When AgCuZn2 (P4/mmm) (+4.5% uniaxial strain along [110]) is calculated with DFT (PBE), the volume per atom is 14.8 Å3/atom.
We ran DFT (PBEsol) on HfPtSi (F4̄3m) and found that its volume per atom is 18.3 Å3/atom. As measured, HfPtSi (Pnma) has a volume of 15.91 Å³/atom (diffraction).
When Al₃Ga₃N₄As₂ (P3m1) (+0.8% biaxial strain in the (0001) plane) is calculated with DFT (PBEsol), the volume per atom is 14.3 Å3/atom.
We ran SevenNet-0 (machine-learned potential) on Sn₃Ge₄Se₄Te₃ (R3m) (+1.6% biaxial strain in the (0001) plane) and found that its volume per atom is 28.4 Å3/atom.
When In₃Ga (Cmmm) is calculated with DFT (PBEsol), the volume per atom is 23.5 Å3/atom.
We ran MACE-MPA-0 (machine-learned potential) on In₃Al₂P₂As₃ (R3m) and found that its volume per atom is 25.8 Å3/atom.
We ran DFT (r2SCAN) on FePdNi₆ (P4/mmm) and found that its volume per atom is 11.3 Å3/atom.
We ran DFT (r2SCAN) on HgTe (F-43m) (+1.6% uniaxial strain along [001]) and found that its volume per atom is 35.6 Å3/atom. Experimentally, unstrained HgTe (F-43m) has a volume of 33.85 Å³/atom (diffraction).
When Sn3Si5 (Amm2) is calculated with GFN1-xTB (tight binding), the volume per atom is 24.8 Å3/atom.
When hexagonal InMnO₃ (P6₃cm) is calculated with PBE+U, the volume per atom is 12.1 Å3/atom.
When Li₄Sb₃Br₃ (Cm) is calculated with DFT (PBE), the volume per atom is 30.5 Å3/atom.
When Cu₂In₂S₃Se (C2) is calculated with SevenNet-l3i5 (machine-learned potential), the volume per atom is 22.6 Å3/atom.
When Ca2In (Pnma) (-2% biaxial strain in the (001) plane) is calculated with PET-OMAD-S (machine-learned potential), the volume per atom is 29.8 Å3/atom. As measured, unstrained Ca2In (Pnma) has a volume of 32.53 Å³/atom (diffraction).
When TaNbP₂ (Pmm2) (Pmm2 order with 25% unlike pairs) is calculated with DFT (r2SCAN), the volume per atom is 15.8 Å3/atom.
We ran PET-OMat-S (machine-learned potential) on IrPtCoAl₃ (P4mm) (-1.6% uniaxial strain along [100]) and found that its volume per atom is 13.3 Å3/atom.
We ran DFT (PBE) on RbAlO2 (Pna21) (-1% biaxial strain in the (001) plane) and found that its volume per atom is 16.0 Å3/atom. As measured, unstrained RbAlO2 (Fd-3m) has a volume of 15.47 Å³/atom (diffraction).
We ran SevenNet-0 (machine-learned potential) on bcc nickel and found that its volume per atom is 10.9 Å3/atom. In the lab, Ni (Fm-3m) shows a volume of 10.94 Å³/atom (diffraction).
We ran DFT (r2SCAN) on Hg₅SeTe₄ (I4/mmm) and found that its volume per atom is 27.6 Å3/atom.
We ran GFN1-xTB (tight binding) on Sn4GeSi3 (Pmm2) (-1.2% biaxial strain in the (010) plane) and found that its volume per atom is 27.1 Å3/atom.
When Li2TaNbO6 (R3) (-3% uniaxial strain along [11-20]) is calculated with DFT (PBEsol), the volume per atom is 10.3 Å3/atom.
We ran vdW-DF-cx on hexagonal hafnium diboride and found that its volume per atom is 9.8 Å3/atom. Experimentally, HfB2 (P6/mmm) has a volume of 9.90 Å³/atom (diffraction).
When β-lithium aluminide is calculated with WC, the volume per atom is 16.0 Å3/atom.
We ran SevenNet-l3i5 (machine-learned potential) on Sr₂Cu₃O₄Br₂ (I4/mmm) (+1% uniaxial strain along [001]) and found that its volume per atom is 19.2 Å3/atom. When unstrained Sr2Cu3O4Br2 (I4/mmm) is measured, the volume is 18.22 Å³/atom (diffraction).
When CsCl-type caesium bromide (at 1 GPa) is calculated with PBEsol+D3, the volume per atom is 35.6 Å3/atom.